With r2SCAN+rVV10, we obtain for CePdSn (F-43m) a computed energy band gap of 0.2 eV.

With HSE06@PBE, we obtain for WMoO6 (Cmm2) a computed energy band gap of 2.7 eV.

As measured, unstrained AlSb (zincblende, F-43m) has a band gap of 1.6 eV (0 K). With PBE0, we obtain for wurtzite aluminum antimonide (+0.75% (0001) biaxial strain) a computed energy band gap of 2.1 eV.

Calculations on trigonal HfPtSe₂Te₂ (P3m1, No. 156) with rev-vdW-DF2 yield a computed energy band gap of 0.0 eV.

With DFT (r2SCAN), we obtain for cubic Al₂CoRu (Fm3̄m, No. 225) ([111] axis strained uniaxially by -2.4%) a computed energy band gap of 0.0 eV.

With HSE06@PBE, we obtain for rhombohedral AlAsBN (R3m, No. 160) a computed energy band gap of 1.0 eV.

Calculations on Pd2CuPb (P-6m2) (at 4 GPa) with r2SCAN+rVV10 yield a computed energy band gap of 0.0 eV.

As measured, unstrained CdSnO3 (ilmenite, R-3) has a band gap of 3.07 eV. Calculations on CdSnO3 (R-3) (on the lattice of ZnSnO3) with DFT (PBEsol) yield a computed energy band gap of 1.6 eV.

Calculations on trigonal LiS₂Sc (P3m1, No. 156) (in the LiGaS₂ lattice) with GW (G₀W₀@PBE) yield a computed energy band gap of 3.4 eV.

When unstrained GeS2 (phase not stated) is measured, the band gap is 3.4 eV. Calculations on GeS2 (P42/nmc) (-4.5% biaxial strain in the (001) plane, other dimensions held) with HSE06@PBE yield a computed energy band gap of 2.4 eV.

Experimentally, unstrained MoAs2 (C2/m) has a band gap of 0 eV (a metal, no gap). Calculations on monoclinic molybdenum diarsenide (C2/m, No. 12) (+3.6% shear deformation between [001] and [010]) with DFT (PBE) yield a computed energy band gap of 0.0 eV.

With HSE06@PBE, we obtain for monoclinic B₂Na₄O₅ (C2/c, No. 15) (+2% (100) biaxial strain) a computed energy band gap of 5.2 eV.

With GW (G₀W₀@PBE), we obtain for monoclinic ordered AlP₀.₇₅Sb₀.₂₅ (Cm, No. 8) a computed energy band gap of 1.4 eV.

Calculations on α-quartz-type carbon dioxide (pressure: 4 GPa) with DFT (LDA) yield a computed energy band gap of 6.1 eV.

With optB86b-vdW, we obtain for rhombohedral As₂PbSn (R3m, No. 160) (remark: doubtful: the gap is so narrow that the bands may be crossed or inverted) a computed energy band gap of 0.1 eV.

With DFT (PBEsol), we obtain for tetragonal ordered Si₀.₅Ge₀.₂₅Sn₀.₂₅ (P4̄m2, No. 115) a computed energy band gap of 0.2 eV.

Calculations on tetragonal AuHf₂ (I4/mmm, No. 139) (-1.5% (001) biaxial strain) with DFT (PBEsol) yield a computed energy band gap of 0.0 eV.

Calculations on Hf3Nb2O10 (I4/mmm) with DFT (LDA) yield a computed energy band gap of 0.0 eV.

Calculations on SnSe2O6 (Pa-3) (+1.5% uniaxial strain along [001]) with HSE06@PBE (remark: doubtful: the step to a band edge, which was taken from another method's bands, may not hold here) yield a computed energy band gap of 4.7 eV.

In experiments on unstrained Sn3N4 (Fd-3m), the band gap is 1.6 eV (powder, soft X-ray absorption and emission spectroscopy). With HSEsol, we obtain for beta-tin nitride (-1% (0001) biaxial strain) a computed energy band gap of 1.4 eV.

As measured, unstrained Ba2Mn2Sb2O (P63/mmc) has a band gap of 0.61 eV (single crystal, transport gap). With AM05, we obtain for Ba2Mn2Sb2O (P63/mmc) (-1% biaxial strain in the (0001) plane) a computed energy band gap of 0.0 eV.

When unstrained GaN (wurtzite, P63mc) is measured, the band gap is 3.42 eV (300 K). With HSE06@PBE, we obtain for gallium nitride (+0.75% (0001) biaxial strain) a computed energy band gap of 3.1 eV.

Calculations on monoclinic Ni₂PdPt (C2/m, No. 12) ([100] axis strained uniaxially by +1%) with DFT (PBEsol) yield a computed energy band gap of 0.0 eV.

In the lab, unstrained MgO (rock salt, Fm-3m) shows a band gap of 7.7 eV. Calculations on wurtzite MgO (P63mc) (on the lattice of ZnO) with B3LYP yield a computed energy band gap of 5.8 eV.

Calculations on orthorhombic PbSn (Pmma, No. 51) with WC yield a computed energy band gap of 0.0 eV.

Calculations on MgZnSe2 (R3m) (+1.5% uniaxial strain along [0001]) with HSE06@PBE yield a computed energy band gap of 2.6 eV.

Experimentally, TiO2 (Pbcn) has a band gap of 3.18 eV (powder, nanostructure, valence-loss EELS and UV-VIS diffuse reflectance). Calculations on alpha-PbO2-type titanium dioxide ([001] axis strained uniaxially by +1%) with DFT (LDA) yield a computed energy band gap of 2.6 eV.

Calculations on elpasolite CLLB with PBE0@PBE yield a computed energy band gap of 6.4 eV.

In the lab, unstrained SrNb2O6 (P21/c) shows a band gap of 4.18 eV (powder, UV-vis diffuse reflectance absorption edge). Calculations on tetragonal strontium metaniobate (P4/mmm, No. 123) (+1.5% (001) biaxial strain) with HSE06@PBE yield a computed energy band gap of 3.4 eV.

Calculations on tetragonal BaO2 (I4/mmm) (-1% biaxial strain in the (110) plane) with DFT (PBEsol) yield a computed energy band gap of 2.1 eV.

With DFT (PBE), we obtain for HfMoN2 (P-3m1) (+1.5% biaxial strain in the (0001) plane) a computed energy band gap of 0.0 eV.

Calculations on HgNSe3 (C2/m) with PBE+D3(BJ) yield a computed energy band gap of 0.0 eV.